DFT results

HSE06 run on Zn3InAsSe3 (Pmm2) finished: volume per atom = 24.6 Å^3/atom
r²SCAN run on P2 Sr1 Zn2 (P-3m1, trigonal) finished: volume per atom = 20.5 Å^3/atom
r²SCAN run on As2 Ga1 Sc1 (Cmc21, orthorhombic) finished: volume per atom = 22.0 Å^3/atom
HSE06 run on RaLa2Al2O7 (I4/mmm) finished: volume per atom = 12.6 Å^3/atom
r²SCAN run on Mg6Cu2Zn (Immm) finished: volume per atom = 18.6 Å^3/atom
HSE06 run on Ca3Cr2O8 (C2/c) finished: volume per atom = 12.6 Å^3/atom
r²SCAN run on ZnAu2O4 (C2/m) finished: volume per atom = 12.4 Å^3/atom
r²SCAN run on In1 Li1 Pt1 Ti1 (F-43m, cubic) finished: volume per atom = 15.8 Å^3/atom
r2SCAN+rVV10 run on Er1 Se2 Tl1 (R-3m, rhombohedral) finished: volume per atom = 28.0 Å^3/atom
rev-vdW-DF2 run on As1 Ge4 Te4 (Cm, monoclinic) finished: volume per atom = 26.9 Å^3/atom
r2SCANh run on Ca4 Mg1 S5 (I4/mmm, tetragonal) finished: volume per atom = 22.1 Å^3/atom
r2SCAN+rVV10 run on Cl2 F2 Pb1 Rb2 (Pnma, orthorhombic) finished: volume per atom = 26.4 Å^3/atom
r2SCAN+rVV10 run on In2 Mo3 N6 Zn1 (R3m, rhombohedral) finished: volume per atom = 12.0 Å^3/atom
r2SCAN+U run on Lu3Cu6ScIn2O12 (C2/m) finished: volume per atom = 14.0 Å^3/atom
r2SCAN+rVV10 run on Ba1 Ge1 Rb2 Te4 (P213, cubic) finished: volume per atom = 40.3 Å^3/atom
r²SCAN run on Mo3 O12 Y2 (P-1, triclinic) finished: volume per atom = 13.5 Å^3/atom; vs lab value: Mo3 O12 Y2 (P-421m): volume = 16.54 Å³/atom (293 K, diffraction)
r²SCAN run on Nb3 Rb1 Se3 (P21/m, monoclinic) finished: volume per atom = 26.2 Å^3/atom
r²SCAN run on As3 Mg2 P1 Si2 (C2, monoclinic) finished: volume per atom = 22.7 Å^3/atom
r²SCAN run on In1 Li1 S1 Se1 (P3m1, trigonal) finished: volume per atom = 22.1 Å^3/atom
r²SCAN run on ordered ZrAs0.5P0.5 (P63/mmc, hexagonal) finished: volume per atom = 19.5 Å^3/atom
r²SCAN run on sulvanite-type Cu3VSe4 finished: volume per atom = 21.7 Å^3/atom
r²SCAN run on Li6 Mg2 Si3 Te12 Zn1 (I-4, tetragonal) finished: volume per atom = 30.4 Å^3/atom
r²SCAN run on Nb3 O6 Y1 (Cm, monoclinic) finished: volume per atom = 13.2 Å^3/atom
r2SCAN+U run on Cu2 Hg1 O4 Rb4 (C2/m, monoclinic) finished: volume per atom = 22.7 Å^3/atom